First-principles data

| Compound | Symmetry | System | experiment | Method | Remark | Result |
|---|---|---|---|---|---|---|
| Ti2GaN MAX phase | - | using the Ti2AlN cell parameters | - | DFT-PBEsol | - | mean density of states in a window of roughly ±0.2 eV centred on E_F 0.408 states/eV per atom |
| InGaAl2P2Sb2 | Pm, #6 | - | - | DFT (LDA) | - | enthalpy of formation -0.3 eV atom⁻¹ |
| GaAl2N3 | Imm2, #44 | - | - | DFT-PBEsol | - | static relative permittivity 9 |
| ordered CdSe0.5Te0.5 | P3m1, #156 | - | - | DFT-PBEsol | without LO-TO splitting | highest optical phonon frequency at Γ 175 cm⁻¹ |
| Ti4PAsBi2 | P2/m, #10 | - | - | DFT-r2SCAN | - | atomic volume 20 Å³/atom |
| GaAl3N4 | P-43m | +1.5% biaxial strain in the (111) plane | Al0.75Ga0.25N (alloy, wurtzite, P63mc): band gap 5.25 eV (film, 300 K, deep-UV photoluminescence) | DFT-HSE06 | - | computed bandgap 4.5 eV |
| zinc silicon nitride | P3m1, #156 | under an applied pressure of 12 GPa | - | r2SCAN0 | - | computed bandgap 3.4 eV |
| MgZn5S4Te2 | P3m1, #156 | - | - | DFT-r2SCAN | - | harmonic mean of the directional hole effective masses 0.431 m_0 |
| CaAu2SiSTe3 | Cm, #8 | - | - | AM05 | - | atomic volume 28 Å³/atom |
| C2NbMo3 | P-3m1, #164 | - | - | PET-MAD-S 1.6 (machine-learned potential) | - | atomic volume 13 Å³/atom |
| GeTiO4 | Cc, #9 | - | - | HSE12 | - | lowest Γ-point phonon frequency excluding acoustic modes (imaginary reported as negative) 11.40 cm⁻¹ |
| Rb2K2Au4Se3S | Imm2 | - | - | DFT (LDA) | doubtful: it includes the strain energy of another functional's geometry | excess enthalpy over a mechanical mixture of Amm2 RbKAu2S2 and Amm2 RbKAu2Se2 2.885 meV atom⁻¹ |